orthorhombic ordered HgSe0.75Te0.25 [#25]
functional: LDA
volume: 30 Å3/atom

rhombohedral LN (LiNbO3) [#167]
functional: LDA
volume: 9 Å3/atom
measured: volume = 10.29 Å³/atom (diffraction)

CsW2CrO7 [P21]
functional: PBE+U
volume: 15 Å3/atom

cubic beryllium carbide (Be2C) [#225], +0.8% biaxial strain in the (110) plane
functional: LDA
volume: 7 Å3/atom
measured: unstrained Be2C (Fm-3m): volume = 6.77 Å³/atom (diffraction)

Ga3AlN4 [P3m1], +0.8% uniaxial strain along [0001]
functional: LAK
volume: 12 Å3/atom

monoclinic AlSc3O6 [#8]
functional: PBEsol
volume: 12 Å3/atom

orthorhombic TaSrNO2 [#26]
functional: r2SCAN+SOC
volume: 13 Å3/atom

rhombohedral ordered Ga1.5Al0.5O3 [#146], +2.4% uniaxial strain along [11-20]
functional: PBEsol
volume: 10 Å3/atom

hexagonal Zn2Co3O8 [#186], +1% biaxial strain in the (0001) plane
functional: SevenNet-0+D3(BJ) (machine-learned potential)
volume: 10 Å3/atom

face-centered cubic palladium, at 20 GPa
functional: PBE
volume: 14 Å3/atom
measured: Pd (Fm-3m) at ambient pressure: volume = 14.71 Å³/atom (diffraction)

monoclinic Sn2Ge2SeSTe2 [#6], +1.5% biaxial strain in the (001) plane
functional: LDA
volume: 26 Å3/atom

monoclinic ordered SnS1.5Se0.5 [#8], +0.75% biaxial strain in the (100) plane
functional: PBE+D3
volume: 24 Å3/atom

rhombohedral TiSiC2 [#160]
functional: LDA
volume: 11 Å3/atom

AgTe [Fm-3m]
functional: MACE-MPA-0 (machine-learned potential)
volume: 25 Å3/atom
measured: AgTe (Pnma): volume = 25.74 Å³/atom (diffraction)

rhombohedral lithium indium oxide (LiInO2) [#166]
functional: LAK
volume: 11 Å3/atom

Sn3TeSe5 [P3m1]
functional: LDA
volume: 26 Å3/atom